DFT results

Formula  Space group  Case  Method  Remark  Volume [Å³/atom]  measured
hexagonal NbSi2  -  -  r²SCAN  -  15  volume = 14.60 Å³/atom (diffraction)
CaMgYTaO6  F-43m  -  rMS-RPBEl  -  12  -
CuCNS  P63mc  -  PBEsol  -  17  CuCNS (Pbca): volume = 16.53 Å³/atom (diffraction)
LaCuGa3  I4mm  -  r²SCAN  -  19  volume = 19.17 Å³/atom (293 K, diffraction)
MgYRh2Sn2  P-3m1  -  MS0  -  20  -
Sr2WO4  I4/mmm  +3% biaxial strain in the (100) plane  MACE-MPA-0 (machine-learned potential)  -  15  -
AgZn5  Cmmm  -2.4% biaxial strain in the (001) plane  r²SCAN  -  14  -
Cu4Zn5  I4/mmm  +1% biaxial strain in the (001) plane  PET-MAD-S 1.6 (machine-learned potential)  doubtful: it relaxed to a cell whose proportions differ from the given one's by over 8%  13  -
TaPt2S2Se4  P3m1  -  r2SCAN+D3(BJ)  -  21  -
monoclinic perovskite BiMnO3  C2/c  spins ferromagnetic  r²SCAN  -  12  -
C15 HfNi2  -  -  HSE06  -  14  volume = 13.72 Å³/atom (diffraction)
Tl2SCl4Br2  I4/mmm  -  HSE06  -  29  -
TiRuBr6  P-31m  -  LDA  -  25  -
Pb7SnTe8  Fm-3m  -  r²SCAN  -  35  -
L12 VRh3  -  +0.8% biaxial strain in the (111) plane  CHGNet 0.3.0 (machine-learned potential)  -  14  unstrained VRh3 (Pm-3m): volume = 13.66 Å³/atom (diffraction)
TlSe-type In0.5Ga0.5Se  -  +1.6% uniaxial strain along [110]  HSE06  -  27  -
VPt2SSe5  P3m1  -  rVV10  -  21  -
AlB2  P6/mmm  -2% uniaxial strain along [1-100]  r²SCAN  -  8  -
C2H2BClF3N  P-1  -  r2SCAN+D3(BJ)  -  12  volume = 12.98 Å³/atom (173 K, diffraction)
In7Pb5  Pmm2  +1.5% biaxial strain in the (001) plane  HSE06  -  29  -
ordered Cs2AgP0.5As0.5  Amm2  +1.6% biaxial strain in the (100) plane  PBEsol  -  35  -
LiZrIrSn  F-43m  -  r²SCAN  -  17  -
Zn2AlNS2  Cmc21  -  PBEsol  -  16  -
Ca2Au4GaGe3  P-4m2  at 2 GPa  PET-OMat-S (machine-learned potential)  -  21  -
IrCoAl2  P4/mmm  -  r²SCAN  -  12  -
ZrSiC2  P3m1  -0.75% biaxial strain in the (0001) plane  MACE-MPA-0 (machine-learned potential)  -  13  -
CSe2  Pa-3  at 3 GPa  r2SCAN+D3(BJ)  -  24  -
LiLa2NbO6  P21/c  +1% uniaxial strain along [001]  r²SCAN  -  13  -
Cs2Cu2ZrTe4  C222  -1.5% biaxial strain in the (001) plane  PET-OMat-S (machine-learned potential)  -  34  -
CoAl4Ni2Cu  P4mm  -  PBEsol  -  12  -
Pt5IrGe3  Amm2  -  r²SCAN  -  15  -
Ir2CoNiAl4  P4mm  -  HSE06  -  13  -